{"formula": "tetragonal Cd5S2Se2Te", "sg": "I-4m2, No. 119", "xc": "PET-OMAD-S+D3(BJ) (machine-learned potential)", "G_Hill [GPa]": 14.27, "Young's modulus E in the Hill approximation [GPa]": 39.48, "stiffness matrix element C11 [GPa]": 81.99, "stiffness matrix element C12 [GPa]": 38.28, "stiffness matrix element C13 [GPa]": 51.16, "stiffness matrix element C33 [GPa]": 64.69}
{"formula": "TiZrO4", "sg": "Cmmm", "xc": "SevenNet-l3i5 (machine-learned potential)", "cell volume per atom [Å3/atom]": 12.0}
{"formula": "YAlInN3", "sg": "P3m1", "xc": "DFT-PBE", "orientationally averaged effective hole mass (harmonic average) [m0]": 0.667}
{"formula": "orthorhombic Pb2ZrSnO6", "sg": "Pmm2, No. 25", "xc": "MACE-MPA-0 (machine-learned potential)", "minimum optical phonon frequency ω_min at the Γ point (imaginary modes negative) [cm^-1]": -65.34}
{"formula": "trigonal HfMoC", "sg": "P3m1, No. 156", "xc": "MS2", "density of electronic states g(E) within roughly 0.2 eV on either side of the Fermi level [states/eV per atom]": 0.560, "average Fermi velocity [10⁵ m/s]": 2.106}
{"formula": "Ga5AlAs6", "sg": "Cm", "xc": "HSE06@PBE", "computed Eg (direct) [eV]": 1.337}
{"formula": "trigonal TiTaN2", "sg": "P3m1, No. 156", "case": "(0001)-plane biaxial strain: +0.8%", "xc": "PET-MAD-S 1.6 (machine-learned potential)", "strain energy per atom [meV/atom]": 1.494, "average of the two in-plane principal stresses (tension taken as positive) [GPa]": 2.374}
{"formula": "gamma′-Ni3Al", "sg": "Pm-3m", "xc": "DFT-r2SCAN", "density of electronic states g(E) within roughly 0.2 eV on either side of the Fermi level [states/eV per atom]": 0.576, "average Fermi velocity [10⁵ m/s]": 3.177, "spin polarization ratio near the Fermi energy [%]": -62.66, "maximum site-projected spin moment [Bohr magnetons]": 0.330, "measured": "ordered moment 0.075 μB (cubic Cu3Au type (L1_2), for Ni, magnetisation)"}